r²SCAN+rVV10 gives KLu2AuO4 (space group P-3m1) an atomic volume of 15 Å³/atom.
r²SCAN+U+rVV10 predicts that Ba2MnTeO6 (space group Fm-3m) has an atomic volume of 14 Å³/atom. In experiments on it, the volume is 13.91 Å³/atom (diffraction).
r²SCAN predicts that Sc6ZnSiO2 (space group Fm-3m) has an atomic volume of 16 Å³/atom.
rev-vdW-DF2 predicts that 4H-SnS2 (space group P63mc) has an atomic volume of 23 Å³/atom.
r²SCAN+rVV10 predicts that CsAl3F10 (space group C2/m) has an atomic volume of 13 Å³/atom.
GGA-PBE predicts that KMgSb (space group P4/nmm) has an atomic volume of 33 Å³/atom. When KMgSb (P4/nmm) is measured, the volume is 31.65 Å³/atom (diffraction).
r²SCAN predicts that K4CuNiS4 (space group P-1) has an atomic volume of 25 Å³/atom.
r²SCAN+U predicts that MnCrGeO6 (space group Pna21) has an atomic volume of 9 Å³/atom.
r²SCAN predicts that Mn2V3O8 (space group R-3m) has an atomic volume of 11 Å³/atom.
r²SCAN gives La3MgC (space group Pm-3m) an atomic volume of 30 Å³/atom.
r²SCAN predicts that NaMn(SO4)F (space group C2/c) has an atomic volume of 12 Å³/atom.
r²SCAN+rVV10 gives CaMg3I8 (space group P-3m1) an atomic volume of 36 Å³/atom.